How well do first-principles methods describe C5H4NBr3 (C2/m)?

Volume
- lab: 15.90 Å³/atom (133 K, diffraction)
- calculated, r2SCAN+rVV10: 15.6 Å³/atom